- Zn2SSe (space group No. 156), (0001) plane strained biaxially by +2.4%, remaining dimensions unchanged: mBJ (remark: doubtful: the pseudopotential, basis or grid may have caused an error) theoretical band gap Eg 2.90 eV
- chalcopyrite CuGaS2 (space group I-42d): DFT-PBE theoretical band gap Eg 0.86 eV; vs lab value: band gap = 2.43 eV
- MnNa2F6 (space group No. 225): hybrid DFT (HSE06) theoretical band gap Eg 5.44 eV
- Co6ZrGe3Si3 (space group No. 187), at 6 gigapascals: DFT (LDA) theoretical band gap Eg 0.00 eV
- SnZrS4, two-dimensional crystal, with the lattice vectors of ZrSnSe4: hybrid DFT (HSE06) theoretical band gap Eg 1.28 eV
- TiHf2O6 (space group No. 164), with the lattice vectors of Hf2ZrO6: GW (G₀W₀@PBE) theoretical band gap Eg 3.15 eV
- RbPb2PBr2 (space group P-6m2), +2% biaxial strain in the (0001) plane: GW (G₀W₀@PBE) theoretical band gap Eg 0.45 eV
- ZrY2O5 (space group No. 15), (001)-plane biaxial strain: +2.25%: hybrid DFT (HSE06) theoretical band gap Eg 5.84 eV
- LaF3 (space group No. 62), uniaxially strained by +1% along [100]: DFT-PBEsol theoretical band gap Eg 6.19 eV; vs lab value: unstrained LaF3 (P-3c1): band gap = 9.7 eV
- Zn2SnMgO4 (space group No. 111): HSE06@PBE (remark: doubtful: the step to a band edge, which was taken from another method's bands, may not hold here) theoretical band gap Eg 1.48 eV
- TiW (space group P21/m), +0.5% biaxial strain in the (001) plane: LDA (VWN) theoretical band gap Eg 0.00 eV
- ZrSnSi2O8 (space group No. 119): DFT-PBEsol theoretical band gap Eg 2.81 eV
- GaInAg2Te4 (space group No. 42), uniaxially strained by +1.2% along [010]: DFT (LDA) theoretical band gap Eg 0.00 eV; vs lab value: AgGa0.5In0.5Te2 (alloy, I-42d): band gap = 1.14 eV (film, optical absorption)
- MgSbF5 (space group P21/c), +1.6% biaxial strain in the (010) plane, other dimensions held: HSE06@PBE theoretical band gap Eg 5.63 eV
- Cs4ZnCl6 (space group Im-3m), -3% uniaxial strain along [001]: HSE06@PBE theoretical band gap Eg 5.24 eV
- Ga3AsSb2 (space group No. 119), uniaxially strained by -1.2% along [001]: DFT-PBEsol theoretical band gap Eg 0.00 eV
- Ta2O5 (space group No. 139), at 2 gigapascals: DFT-PBE theoretical band gap Eg 1.64 eV; vs lab value: Ta2O5 (Amm2) at ambient pressure: band gap = 4.0 eV (powder, diffuse reflectance)
- willemite-II Si3N4 (space group I-43d): RPBE theoretical band gap Eg 4.14 eV; vs lab value: Si3N4 (amorphous): band gap = 5.0 eV (298 K)
- Mg2GeSnN4 (space group No. 7): HSE06@PBE theoretical band gap Eg 2.81 eV
- Zr2PbSrO6 (space group No. 25): GW (G₀W₀@PBEsol) theoretical band gap Eg 4.39 eV
- Al2GaInO6 (space group No. 8), (001) plane strained biaxially by +1%, remaining dimensions unchanged: DFT-PBE theoretical band gap Eg 1.83 eV
- GaSc4YN6 (space group No. 99), at 3 gigapascals: hybrid DFT (HSE06) theoretical band gap Eg 0.96 eV
- W3Ti4MoSi8 (space group Pm): rev-vdW-DF2 theoretical band gap Eg 0.00 eV
- Ti2Sc3N3O4 (space group No. 119): LAK theoretical band gap Eg 0.99 eV